compound & symmetry & system & lab value & theory & remark & result \\
\hline
(100) Au9HgSn2 surface & C2, no. 5 & 8.7 Å thick & - & PBE+D3(BJ) & - & work function φ 4.57 eV \\
(11-20) Ga2AlPAs2 surface & P3m1, no. 156 & 4.0 Å thick & - & r2SCAN & - & ionization potential (IP) 5.77 eV \\
BaSrF4 & P4/mmm, no. 123 & - & - & PBEsol & - & static ε_r 7.9 \\
(11-20) anti-CdI2-type Ta2C surface & - & 7.7 Å thick & - & PBE & doubtful: it includes the strain energy of another functional's geometry & surface energy σ 3.55 J/m² \\
(100) AlSb surface & I-4m2, no. 119 & 5.5 Å thick & AlSb (zincblende, F-43m): work function 4.86 eV & PBE & - & work function φ 4.13 eV \\
PbFe2S3 & Cmcm, no. 63 & - & - & r2SCAN & - & magnetic moment per atom 0.76 Bohr magnetons per atom \\
Cs2SnClI5 & I4mm & - & - & PBE & doubtful: the gap is so narrow that the bands may be inverted & electron effective mass 0.26 m_0 \\
(100) monoclinic Ga2O3 surface & - & 11.9 Å thick & electron affinity 4 eV (single crystal, (100) face, photoemission spectroscopy) & revPBE & - & CBM depth below vacuum 4.78 eV \\
HfZr3NbN5 & Cm & neutral Zr vacancy (site 3 of 3), 30-atom cell, from the pure elements & - & PBE & doubtful: it includes the strain energy of another functional's geometry & defect formation enthalpy ΔH_f 2.41 eV \\
(11-20) w-InN surface & - & 3.6 Å thick & bulk InN (P63mc): band gap 0.7 eV (approximate) & PBEsol & - & computed direct band gap 1.280 eV \\
LiOH & P4/nmm & Mg substituting for Li, 1 in 16 & - & vdW-DF-cx & doubtful: it includes the strain energy of another functional's geometry & substitution energy 1.45 eV \\
(010) Al5PAs3Sb surface & Imm2, no. 44 & 8.2 Å thick & - & HSEsol & - & ionization potential (IP) 5.50 eV \\
Ta2Mo2O11 & R-3m, no. 166 & ultrathin sheet, 1-layer & - & PBE & - & ionization potential (IP) 8.74 eV \\
NiPS3 & C2/m, no. 12 & neutral phosphorus-on-nickel antisite, 30-atom cell, chemical potentials of the pure elements & - & PBE & doubtful: it includes the strain energy of another functional's geometry & defect formation enthalpy ΔH_f 1.86 eV \\
MoCrAl & I4mm, no. 107 & - & - & PBEsol & - & density of states within about 0.2 eV of the Fermi energy 0.891 states/eV per atom; avg. Fermi velocity v_F 2.762 10⁵ m/s; G_VRH 95.43 GPa; Young's modulus (Voigt–Reuss–Hill average) 246.5 GPa; elastic constant C11 331.2 GPa; elastic constant C12 134.4 GPa \\
TlGaSe2 & I4/mcm, no. 140 & - & TlGaSe2 (C2/c): band gap 1.93 eV & RPBE & - & computed band-gap energy 0.65 eV \\